DFT results

Q: What does hybrid DFT (HSE06) give for trigonal AgC₂N₃ [P3₁21] (+3% uniaxial strain along [1-100])?
A: The calculated smallest direct gap is 4.705 eV.

Task: estimate the CAM-B3LYP result for wurtzite BP (+1.6% uniaxial strain along [0001], other dimensions held).
Answer: calculated smallest direct gap 6.731 eV
In the lab, BP (F-43m) shows a smallest direct gap of 4.25 eV (film, photo- and electroreflectance).

Q: What does rVV10 give for Hf₂SnS₆ [P-3m1] (at 0.5 GPa)?
A: The calculated smallest direct gap is 1.590 eV.

Task: estimate the DFT (r2SCAN) result for scheelite ScVO₄.
Answer: calculated smallest direct gap 2.728 eV
In experiments on ScVO4 (I41/amd), the optical gap is 3.49 eV (77 K, lowest band of the luminescence excitation spectrum).

Task: estimate the hybrid DFT (HSE06) result for Ge3Si11 [R3m].
Answer: calculated smallest direct gap 1.944 eV

Q: What does PBEsol+D3(BJ)-ATM give for ScInS₂ [P6₃/mmc] (-3% biaxial strain in the (0001) plane) (remark: doubtful: the gap is so narrow that the bands may be crossed or inverted)?
A: The calculated smallest direct gap is 1.315 eV.

Q: What does GW (G0W0@r2SCAN) give for Ti4Ni4In2BiSb [I-4]?
A: The calculated smallest direct gap is 0.782 eV.

Q: What does hybrid DFT (HSE06) give for K2BaTa2O7 [I4/mmm]?
A: The calculated smallest direct gap is 3.859 eV.

Task: estimate the r2SCAN0+SOC result for ordered Ga₀.₃₇₅Al₀.₆₂₅Sb [R3m].
Answer: calculated smallest direct gap 1.665 eV

Task: estimate the hybrid DFT (HSE06) result for BaSrAsSbO₆ [Cm].
Answer: calculated smallest direct gap 2.818 eV

Q: What does hybrid DFT (HSE06) give for ordered Ge₀.₇Si₀.₃ [R3m]?
A: The calculated smallest direct gap is 1.235 eV and the hole mass (harmonic mean over directions) is 0.135 m_e.

Task: estimate the hybrid DFT (HSE06) result for SrZrPbO₅ [P-1].
Answer: calculated smallest direct gap 2.728 eV

Q: What does HISS give for GaBAsSb [Cc]?
A: The calculated smallest direct gap is 1.154 eV and the hole mass (harmonic mean over directions) is 0.167 m_e.

Task: estimate the Hartree-Fock result for Cu₂CdSnTe₄ [I-42m] (+2.25% uniaxial strain along [100], other dimensions held).
Answer: calculated smallest direct gap 6.107 eV

Task: estimate the DFT (r2SCAN) result for CdIn₂SiO₆ [R-3].
Answer: calculated smallest direct gap 2.033 eV

Q: What does rVV10 give for GaCl₂I [P-1] (at 0.5 GPa)?
A: The calculated smallest direct gap is 2.733 eV.

Task: estimate the ωB97X result for RbBa₂SbO [P4/mmm] (on the lattice of KBa2SbO).
Answer: calculated smallest direct gap 4.726 eV

Task: estimate the HISS+SOC result for AlInGa₂As₃Sb [Amm2] (+4.5% biaxial strain in the (001) plane).
Answer: calculated smallest direct gap 0.407 eV, energy relative to the unstrained cell 34.00 meV/atom and mean in-plane stress, positive in tension 4.605 GPa

Task: estimate the evGW@r2SCAN result for Li3AuSe2 [R-3c].
Answer: calculated smallest direct gap 3.790 eV

Q: What does DFT-PBEsol give for BaSrSe₂O₆ [R-3]?
A: The calculated smallest direct gap is 4.384 eV.

Task: estimate the DFT (LDA) result for MgPbSn₂Te₄ [P2/m] (+4.5% biaxial strain in the (001) plane, other dimensions held) (remark: doubtful: the gap is so narrow that the bands may be crossed or inverted).
Answer: calculated smallest direct gap 0.491 eV

Task: estimate the HSEsol result for GeSi₂ [I4₁/amd] (+1.6% biaxial strain in the (001) plane).
Answer: calculated smallest direct gap 0.728 eV

Q: What does evGW@r2SCAN give for B1 SrTe?
A: The calculated smallest direct gap is 4.303 eV.
Measurements on it find a smallest direct gap of 3.6 eV (optical spectroscopy).

Task: estimate the TM result for LaTeO₃F [P-1] (+1% uniaxial strain along [100], other dimensions held).
Answer: calculated smallest direct gap 3.930 eV